Simulation summary

| Formula | Space group | Case | Theory | Remark | Result | expt. |
|---|---|---|---|---|---|---|
| Sn₂SSe₂Te | P3m1 | - | LDA | - | electronic DOS in a window of about ±0.2 eV centered on the Fermi energy 0.470 states/eV per atom | - |
| InCu₂Ag | F4̄3m | - | r²SCAN | - | electronic DOS in a window of about ±0.2 eV centered on the Fermi energy 0.265 states/eV per atom; mean carrier speed at the Fermi energy 13.21 10⁵ m/s | - |
| tetragonal RuTa | - | -2% biaxial strain parallel to (001) | GGA-PBEsol | - | electronic DOS in a window of about ±0.2 eV centered on the Fermi energy 1.002 states/eV per atom; mean carrier speed at the Fermi energy 5.104 10⁵ m/s | - |
| NiPdFe₆ | P4/mmm | -1.5% biaxial strain parallel to (001) | r²SCAN | - | electronic DOS in a window of about ±0.2 eV centered on the Fermi energy 0.697 states/eV per atom; spin polarization near EF -63.86 %; max. atomic spin moment ms 2.961 μ_B | - |
| HfSrTe₆ | - | 2D sheet, ε_biax = +1% in plane | GGA-PBEsol | - | electronic DOS in a window of about ±0.2 eV centered on the Fermi energy 0.392 states/eV per atom; total energy per atom referenced to zero strain 2.829 meV atom⁻¹; mean normal membrane stress (tension positive) 1.884 N/m | - |
| In2S2Te | I4/mmm | - | GGA-PBE | - | electronic DOS in a window of about ±0.2 eV centered on the Fermi energy 0.848 states/eV per atom | - |
| MoAsI | R3m | +2% strain along the [11̄00] axis, no transverse cell relaxation | LDA | - | electronic DOS in a window of about ±0.2 eV centered on the Fermi energy 0.253 states/eV per atom; mean carrier speed at the Fermi energy 3.391 10⁵ m/s; total energy per atom referenced to zero strain 4.405 meV atom⁻¹; uniaxial stress σ (positive in tension) 3.020 GPa | - |
| W₃Ta₂CN₄ | Amm2 | - | GGA-PBE | - | electronic DOS in a window of about ±0.2 eV centered on the Fermi energy 0.332 states/eV per atom | - |
| Nb₂CAs MAX phase | - | +1.5% (0001) biaxial strain, out-of-plane dimension fixed | LDA (VWN) | - | electronic DOS in a window of about ±0.2 eV centered on the Fermi energy 0.350 states/eV per atom | - |
| CoNiSi4 | R-3m | +2% biaxial strain in the (0001) plane | PW91 | - | electronic DOS in a window of about ±0.2 eV centered on the Fermi energy 0.199 states/eV per atom | - |
| PdPt | R3̄m | in the unit cell of FePd | GGA-PBEsol | - | electronic DOS in a window of about ±0.2 eV centered on the Fermi energy 1.528 states/eV per atom; mean carrier speed at the Fermi energy 4.139 10⁵ m/s | - |
| Nb₂Ta₃C₅ | C2/m | +1% [010] uniaxial strain | r²SCAN | - | electronic DOS in a window of about ±0.2 eV centered on the Fermi energy 0.321 states/eV per atom; total energy per atom referenced to zero strain 1.756 meV atom⁻¹; uniaxial stress σ (positive in tension) 5.100 GPa | - |
| SnVSe₄ | P3m1 | - | LDA | - | electronic DOS in a window of about ±0.2 eV centered on the Fermi energy 0.440 states/eV per atom; spin polarization near EF 67.36 %; max. atomic spin moment ms 1.173 μ_B | - |
| rutile VO2 | P42/mnm | - | GGA-PBE | - | electronic DOS in a window of about ±0.2 eV centered on the Fermi energy 0.515 states/eV per atom; spin polarization near EF 96.48 %; max. atomic spin moment ms 1.051 μ_B | - |
| rock-salt SnP | Fm-3m | - | WC | - | electronic DOS in a window of about ±0.2 eV centered on the Fermi energy 0.337 states/eV per atom; mean carrier speed at the Fermi energy 13.39 10⁵ m/s | - |
| cadmium monoxide (CdO) | Fm3̄m | - | revPBE | - | electronic DOS in a window of about ±0.2 eV centered on the Fermi energy 0.038 states/eV per atom | - |
| LaTiO2Se | P4/mmm | on the lattice of LaTiO2S | r²SCAN | - | electronic DOS in a window of about ±0.2 eV centered on the Fermi energy 0.353 states/eV per atom | - |
| D019 SnFe₃ | - | AFM, alternating (0001) planes | GGA-PBE | - | electronic DOS in a window of about ±0.2 eV centered on the Fermi energy 0.938 states/eV per atom; max. atomic spin moment ms 2.156 μ_B; total energy with respect to the ferromagnetically initialised solution 174.1 meV per Fe atom | SnFe3 (P63/mmc): ordered moment = 2.2 μB (for Fe, saturation magnetisation) |
| Pd₂CoHf₃Ge₃ | Amm2 | +0.75% [010]/[100] shear strain | r²SCAN | - | electronic DOS in a window of about ±0.2 eV centered on the Fermi energy 0.555 states/eV per atom | - |
| Mo₂Hf₂C₃ | R3m | +3% biaxial strain parallel to (112̄0) | PW91 | - | electronic DOS in a window of about ±0.2 eV centered on the Fermi energy 0.618 states/eV per atom | - |
| IrSrBaO₄ | I4mm | - | PW91 | - | electronic DOS in a window of about ±0.2 eV centered on the Fermi energy 0.531 states/eV per atom | - |
| MoW2NbC4 | Pmm2 | on the lattice of CrW2NbC4 | GGA-PBE | - | electronic DOS in a window of about ±0.2 eV centered on the Fermi energy 0.355 states/eV per atom | - |
| ZrTiSe₂Te₂ | - | 2D sheet, in the unit cell of HfZrSe₂Te₂ | GGA-PBE | doubtful | electronic DOS in a window of about ±0.2 eV centered on the Fermi energy 0.225 states/eV per atom | - |
| Si₂CGe | P4̄m2 | -2% biaxial strain parallel to (001) | LDA | - | electronic DOS in a window of about ±0.2 eV centered on the Fermi energy 0.234 states/eV per atom; total energy per atom referenced to zero strain 8.042 meV atom⁻¹; average in-plane stress (tensile positive) -3.836 GPa | - |
| MoTaS₄ | P6̄m2 | -3.6% biaxial strain parallel to (0001) | LDA | - | electronic DOS in a window of about ±0.2 eV centered on the Fermi energy 0.394 states/eV per atom | - |
| elemental selenium (Se) | Pm3̄m | +3.6% (001) biaxial strain, out-of-plane dimension fixed | GGA-PBE | - | electronic DOS in a window of about ±0.2 eV centered on the Fermi energy 0.558 states/eV per atom; average in-plane stress (tensile positive) 4.851 GPa | - |
| TiTaAlC | P-6m2 | - | GGA-PBE | - | electronic DOS in a window of about ±0.2 eV centered on the Fermi energy 0.344 states/eV per atom | - |
| PbSiC₂ | Pmm2 | - | LDA | - | electronic DOS in a window of about ±0.2 eV centered on the Fermi energy 0.309 states/eV per atom; mean carrier speed at the Fermi energy 7.810 10⁵ m/s | - |
| rock-salt columbium carbide | - | +2.25% biaxial strain parallel to (001) | LAK | - | electronic DOS in a window of about ±0.2 eV centered on the Fermi energy 0.377 states/eV per atom; mean carrier speed at the Fermi energy 8.085 10⁵ m/s; total energy per atom referenced to zero strain 23.80 meV atom⁻¹; average in-plane stress (tensile positive) 14.40 GPa | - |
| NbTaB₂ | Amm2 | - | r²SCAN+rVV10 | - | electronic DOS in a window of about ±0.2 eV centered on the Fermi energy 0.211 states/eV per atom | - |
| La₄Se₃S | Pm3̄m | - | rev-vdW-DF2 | doubtful | electronic DOS in a window of about ±0.2 eV centered on the Fermi energy 0.511 states/eV per atom | - |
| Zr₅CN₄ | C2/m | +2% biaxial strain parallel to (100) | GGA-PBEsol | - | electronic DOS in a window of about ±0.2 eV centered on the Fermi energy 0.298 states/eV per atom; total energy per atom referenced to zero strain 14.67 meV atom⁻¹; average in-plane stress (tensile positive) 9.751 GPa | - |